Computed values

Crystal	Space group	experiment	Method	Volume per atom [Å3/atom]
Zn5Au	P-62m	-	r2SCAN	14.5
PrN2	C2/c	-	r2SCAN	14.4
Bi2Ag3Rb2Cs	R3m	-	r2SCAN	36.7
In8Ca	I4/mmm	-	r2SCAN	26.4
PmTiSbO6	P312	-	r2SCAN	13.1
defect chalcopyrite mercury thiogallate	I-4	volume = 22.21 Å³/atom (diffraction)	r²SCAN+rVV10	22.4
MgAl6Si4	R-3c	-	r2SCAN	17.5
InGeTe	R-3m	-	r²SCAN+rVV10	31.1
NiLuBC	P4/nmm	-	r2SCAN	11.3
KScP2O7 (potassium scandium diphosphate)	R3	KScP2O7 (P21/c): volume = 14.15 Å³/atom (293 K, diffraction)	r2SCAN	14.3
CaMgZr2N4	R3m	-	r2SCAN	13.1
NiLiN	P-6m2	-	r²SCAN+rVV10	12.4
Hg3Cl2	C2/m	-	r²SCAN+rVV10	26.4
SrSb2Te	P4/mmm	-	PBEsol	28.6
half-Heusler BiCoZr	-	-	r2SCAN	19.7
Y2TeI2	P-3m1	-	r²SCAN+rVV10	34.1